How well do first-principles methods describe Tl3V5O14 (P31m)?

Volume. Calculations give 16.86 Å³/atom with PBE+U, 16.19 Å³/atom with DFT-PBEsol, 14.68 Å³/atom with r²SCAN+U+rVV10 and 15.39 Å³/atom with DFT (r2SCAN). Measurements give 15.29 Å³/atom (296 K, diffraction).

Lattice constant a. Calculations give 8.82 Å with PBE+U. In the lab it is 8.74 Å (296 K, diffraction).

Lattice constant c. Calculations give 5.504 Å with PBE+U. In the lab it is 5.085 Å (296 K, diffraction).